First-principles data

Q: What does DFT-LDA give for SnTe2 (space group P63mc, no. 186) (under biaxial strain of -3% in the (0001) plane) (remark: doubtful: it relaxed to a cell whose proportions differ from the given one's by over 8%)?
A: The DOS near E_F (about ±0.2 eV) is 0.549 states/eV per atom, the E_strain is 10.74 meV per atom and the mean in-plane stress (negative in compression) is -1.969 GPa.

Task: estimate the r2SCAN+D3(BJ) result for CrRuTe (space group Cmcm, no. 63) (at p = 4 GPa).
Answer: DOS near E_F (about ±0.2 eV) 0.957 states/eV per atom

Task: estimate the HSE06 hybrid DFT result for Ba2Au2Zn (space group C2/m) (+0.8% biaxial strain in the (001) plane).
Answer: DOS near E_F (about ±0.2 eV) 0.578 states/eV per atom

Q: What does GAM give for Zr3In2Ga (space group P4/mmm, no. 123) (ε_[100] = -2.25%, uniaxial)?
A: The DOS near E_F (about ±0.2 eV) is 0.837 states/eV per atom, the E_strain is 5.735 meV per atom and the tension-positive uniaxial stress is -3.427 GPa.

Task: estimate the DFT (PBEsol) result for W2Ta3Ni (space group Cm, no. 8).
Answer: DOS near E_F (about ±0.2 eV) 0.815 states/eV per atom

Q: What does DFT (PBEsol) give for Fe3S4 (space group C2/m, no. 12) (fixed Fe3Se4 cell)?
A: The DOS near E_F (about ±0.2 eV) is 0.860 states/eV per atom, the spin polarisation in the vicinity of the Fermi level is -33.68 % and the maximum site-projected spin moment is 1.384 Bohr magnetons.
When unstrained Fe3S4 (Fd-3m) is measured, the ordered moment is 3.25 μB (for Fe, 10 K, neutron powder diffraction).

Q: What does r2SCAN+rVV10 give for Mo3Mg (space group Pm-3n, no. 223) (fixed Mo3Zn cell)?
A: The DOS near E_F (about ±0.2 eV) is 0.735 states/eV per atom.

Q: What does vdW-DF-cx give for Ti2Sn (space group P63/mmc, no. 194) (remark: doubtful: the average over energy may be far from the value at the Fermi level itself, and can even change the other way)?
A: The DOS near E_F (about ±0.2 eV) is 0.632 states/eV per atom.

Q: What does vdW-DF3-opt1 give for TaNbS (space group P4mm, no. 99)?
A: The DOS near E_F (about ±0.2 eV) is 0.590 states/eV per atom.

Q: What does r2SCAN+rVV10 give for TiV2SSe5 (space group P3m1, no. 156)?
A: The DOS near E_F (about ±0.2 eV) is 0.439 states/eV per atom, the spin polarisation in the vicinity of the Fermi level is 71.38 % and the maximum site-projected spin moment is 1.338 Bohr magnetons.

Q: What does DFT (PBEsol) give for CdSn2Se3 (space group I4/mmm, no. 139)?
A: The DOS near E_F (about ±0.2 eV) is 0.123 states/eV per atom.

Task: estimate the SG4 result for AuGaSTe (space group P3m1, no. 156).
Answer: DOS near E_F (about ±0.2 eV) 0.376 states/eV per atom